Computed values

Within WC, Pt2Mo-type Ni<sub>2</sub>V (under uniaxial strain of +2% in the [100] direction) is found to have a density of states within about 0.2 eV of the Fermi energy of 0.895 states/eV per atom and an average v<sub>F</sub> of 3.251 10⁵ m/s.

MoZrSi<sub>2</sub> in #47 was studied in PET-OMAD-S (machine-learned potential), where its E<sub>f</sub> equals -0.36 eV/atom.

A nanosheet of ZnCl<sub>2</sub> (biaxially strained in plane by +2%) was studied in HSE06@PBE, where its calculated smallest direct gap equals 5.844 eV.

wurtzite MgTe in P63mc (+3% biaxial strain in the (10-10) plane) was studied in PBEsol, where its lowest zone-center optical phonon frequency (negative if imaginary) equals 37.81 cm⁻¹ and its average high-frequency dielectric constant equals 5.604.

Zn2TeSe in P-6m2 (at 3 GPa) was studied in PBEsol, where its cell volume per atom equals 25.7 Å³/atom.

Pb<sub>3</sub>Sn<sub>3</sub>C<sub>4</sub>Ge<sub>2</sub> in #156 (at 4.5 GPa) was studied in rev-vdW-DF2, where its density of states within about 0.4 eV of the Fermi energy equals 0.200 states/eV per atom.

Within LAK, AlIn<sub>2</sub>Sc<sub>2</sub>N<sub>5</sub> in #160 (under uniaxial strain of -2.25% in the [0001] direction) is found to have a directionally averaged hole effective mass (harmonic mean) of 0.682 m0.

Within r2SCAN, NbZrN<sub>2</sub> in #59 is found to have a density of states within about 0.4 eV of the Fermi energy of 0.338 states/eV per atom and a relative energy vs. Pmma ordering of -34.39 meV atom⁻¹.

WZrSe<sub>4</sub> in #10 was studied in GFN1-xTB (tight binding) (remark: doubtful: it relaxed to a cell whose proportions differ from the given one's by over 8%), where its lowest zone-center optical phonon frequency (negative if imaginary) equals -58.51 cm⁻¹.

Within EAM (force field), NiCo<sub>4</sub>Cu<sub>5</sub> in #123 (remark: doubtful: it relaxed to a cell whose proportions differ from the given one's by over 8%) is found to have a lowest zone-center optical phonon frequency (negative if imaginary) of 76.97 cm⁻¹.

Cd<sub>5</sub>S<sub>4</sub>Se in #8 (ε<sub>biax</sub> = +3% in the (010) plane, all other strains zero) was studied in r2SCAN, where its nearest-neighbor distance averaged over all atoms equals 2.607 Å, its shortest Se nearest-neighbour distance equals 2.683 Å and its longest Se bond length in the first coordination shell equals 2.708 Å.

SnAlSrH in #156 was studied in PET-OMAD-S (machine-learned potential), where its E<sub>f</sub> equals -0.48 eV/atom.

ZrBaO<sub>2</sub>Se in #123 was studied in PBEsol, where its lattice constant a equals 4.266 Å, its unit cell dimension c equals 5.298 Å, its density ρ equals 5.847 g/cm3 and its nearest-neighbor distance averaged over all atoms equals 2.413 Å.

YAg2ScH8 in I-4 was studied in LDA (remark: doubtful: it includes the strain energy of another functional's geometry), where its E<sub>f</sub> equals -0.36 eV/atom.

Within r²SCAN+D3(BJ), sulvanite-type Cu3TaSe4 in P-43m is found to have a lowest zone-center optical phonon frequency (negative if imaginary) of 73.95 cm⁻¹, an average high-frequency dielectric constant of 6.831, a direction-averaged n(0) of 2.614 and a birefringence (n<sub>e</sub> − n<sub>o</sub>) of 0.000.

Zr<sub>2</sub>HfCN<sub>2</sub> in #107 was studied in PBE, where its density of states within about 0.2 eV of the Fermi energy equals 0.264 states/eV per atom.

Within HSE06@PBE, ZnGePAs in #24 is found to have a calculated band gap E<sub>g</sub> of 1.30 eV.

α-ZnSO<sub>4</sub> (biaxial ε<sub>∥</sub> = -2%, (100) plane) was studied in PBE, where its calculated smallest direct gap equals 3.962 eV.

Within PET-OMAD-S (machine-learned potential), trigonal Te in #152 (biaxial ε<sub>∥</sub> = -1.5%, (10-10) plane) is found to have a cell volume per atom of 31.4 Å³/atom. Experiment gives unstrained Te (P3221) a volume of 33.77 Å³/atom (diffraction).

Within PBE, HfTa<sub>2</sub>Si<sub>6</sub> in #21 is found to have a density of states within about 0.2 eV of the Fermi energy of 0.217 states/eV per atom.

SnPbAs<sub>2</sub> in #160 was studied in r²SCAN+D3(BJ) (remark: doubtful: it includes the strain energy of another functional's geometry), where its E<sub>f</sub> equals -0.01 eV/atom.

berlinite AlPO<sub>4</sub> (biaxial ε<sub>∥</sub> = -1%, (0001) plane) was studied in LDA (remark: doubtful), where its directionally averaged hole effective mass (harmonic mean) equals 3.805 m0.

Within PBE, B1 InN (same cell size and shape as HfN) is found to have a G<sub>Hill</sub> of 128.6 GPa, an isotropic Young's modulus in the Voigt–Reuss–Hill (VRH) scheme of 329.3 GPa, an elastic stiffness c12 of 167.9 GPa, an elastic stiffness c44 of 132.3 GPa and a transverse sound velocity v<sub>t</sub> of the polycrystalline aggregate of 3.761 km/s.

Within PBEsol, Rh<sub>2</sub>O<sub>3</sub> in #167 (biaxial ε<sub>∥</sub> = +0.8%, (0001) plane) is found to have a conduction-band effective mass of 2.39 m0.